Calculations on PdHF6 (C2/m, no. 12) with PBEsol+DMFT yield a largest lasting moment of a d shell in the paramagnet of 0.589 μB and a largest instantaneous moment of a d shell of 1.326 μB.
Calculations on Au replacing Zr (Au_Zr) in reidite (zirconium(IV) silicate) (sublattice concentration 1/8) with DSH yield a computed widest gap near the Fermi level of 3.294 eV, a computed gap between filled and empty levels of 2.458 eV, a net spin moment of the cell of 1 μB and a largest spin moment on one atom of 0.419 μB. Experimentally, undoped ZrSiO4 (phase not stated) has a band gap of 6.5 eV.
With DFT (r2SCAN), we obtain for a neutral Ru-on-Ti antisite defect (Ru_Ti) in Ba2TiRuO6 (P4/mmm, no. 123) (40-atom cell, chemical potentials of the pure elements) a formation energy of 6.9 eV.
With DFT (PBEsol), we obtain for a neutral native Cd interstitial (Cd_i) in Mg3Cd3STe5 (P3m1, no. 156) (48-site supercell) a computed widest gap near the Fermi level of 0.233 eV and a computed gap between filled and empty levels of 0.233 eV.
Calculations on a (100)-oriented surface of PbTi2O5 (Pmmn, no. 59) (7.4 Å thick film) with HSE12s yield an electron affinity of 2.3 eV.
With DFT (r2SCAN), we obtain for Mo replacing Hf (Mo_Hf) (site 1 of 3) in Hf5C4N (C2/m, no. 12) (sublattice concentration 1/15) a density of states within about 0.4 eV of the Fermi level of 0.184 states/eV per atom.
With hybrid DFT (HSE06), we obtain for As replacing P (As_P) in MgPt5P (P4/mmm, no. 123) (sublattice concentration 1/4) a density of states within about 0.4 eV of the Fermi level of 0.307 states/eV per atom.
Calculations on a (100)-oriented surface of RhCu5 (Cmmm, no. 65) (3.7 Å thick film) with DFT (PBEsol) (remark: doubtful) yield a density of states within about 0.2 eV of the Fermi level of 0.682 states/eV per atom.
With BEEF-vdW, we obtain for a neutral O vacancy in MoOCl3 (C2) (30-atom cell, from the pure elements) (remark: doubtful: it includes the strain energy of another functional's geometry) a formation energy of 3.4 eV.
With EV93, we obtain for CsYMnBr6 (P312, no. 149) a magnetic moment of 0.6 μB/atom.
With hybrid DFT (HSE06), we obtain for the (001) surface of VSi2O6 (C2/c) (7.5 Å film) a magnetic moment of 0.1 μB/atom.
Calculations on S replacing O (S_O) (site 1 of 8) in ordered Hf0.5Ti0.5GeO4 (Pm, no. 6) (6.25% S doping) with HISS+SOC yield a computed widest gap near the Fermi level of 3.188 eV and a computed gap between filled and empty levels of 3.188 eV.
With GW (G₀W₀@PBEsol), we obtain for a nanosheet of ordered GaSe0.5S0.5 (P2/m, no. 10) (1L nanosheet) a computed band gap of 3.7 eV.
With DFT (r2SCAN), we obtain for SrLaSi3 (Cmcm, no. 63) a computed band gap of 0.0 eV.
With HISS, we obtain for a (100)-oriented surface of LaPdSn2 (Cmcm, no. 63) (6.7 Å thick film) (remark: doubtful: it includes the strain energy of another functional's geometry) a surface energy of 1.1 J/m2.
Calculations on a neutral missing S atom (v_S) (site 1 of 6) in Nb2Pt3S6Se4 (P3m1, no. 156) (45-site supercell) with rVV10 yield a density of states within about 0.4 eV of the Fermi level of 0.305 states/eV per atom.
Calculations on S substituting for N in Y4AlSiNO8 (P21/c) (1 in 4) with revPBE0 yield a computed widest gap near the Fermi level of 3.123 eV, a computed gap between filled and empty levels of 2.456 eV, a net spin moment of the cell of 1 μB and a largest spin moment on one atom of 0.104 μB. Experimentally, undoped Y4AlSiNO8 (P21/c) has a band gap of 4.56 eV (powder, 295 K, diffuse reflectance).
With HSE12s+SOC, we obtain for a (001)-oriented surface of ScPtAl (Pnma, no. 62) (3.8 Å thick film) (remark: doubtful: it includes the strain energy of another functional's geometry) a surface energy of 1.6 J/m2.
Calculations on a (100)-oriented surface of YPt3P (I4mm, no. 107) (4.0 Å thick film) with DFT (r2SCAN) yield a mean distance to the nearest neighbour of 2.378 Å, a distance between the film's outermost nuclei of 4.116 Å and a shortest distance between two atoms of 2.250 Å.
With DFT (PBEsol), we obtain for a neutral H interstitial in Ti6ZnSn (Pm-3) (32-atom cell, from the pure elements) a formation energy of -0.6 eV.
Calculations on Sn replacing S (Sn_S) (site 1 of 2) in Sc2S3 (discandium trisulfide) (Fddd, no. 70) (sublattice concentration 1/24) with DD-PBE0 (remark: doubtful: the moment doesn't fit the electron count, so bands are partly filled on this k-mesh) yield a computed widest gap near the Fermi level of 0.942 eV, a computed gap between filled and empty levels of 0.000 eV, a net spin moment of the cell of 1 μB and a largest spin moment on one atom of 0.262 μB. Measurements on undoped Sc2S3 (Fddd) find a band gap of 2.8 eV.
Calculations on a nanosheet of ordered Sn0.5Ge0.5Te (Pmc21, no. 26) (2L) with r²SCAN+rVV10 (remark: doubtful: the cells may differ in a second way, such as a distortion that only some of them made, so their differences needn't come from the stated change) yield a computed smallest direct gap of 0.701 eV.
With DFT (r2SCAN), we obtain for ordered MgZr0.25Ti0.75O3 (P-1, no. 2) (remark: doubtful: the cell and its end members may not have kept one structure) an energy of mixing from MgTiO3 and MgZrO3 in the Pnma structure of 10.44 meV/atom.
With hybrid DFT (HSE06), we obtain for Bi replacing Po (Bi_Po) in FrLiZnPo2 (I-4m2, no. 119) (sublattice concentration 1/10) a lattice constant a of 4.606 Å, a lattice constant c of 16.50 Å, a mean distance from the doped site to its 4 nearest neighbours of 2.878 Å and a change in volume per atom of 0.177 %.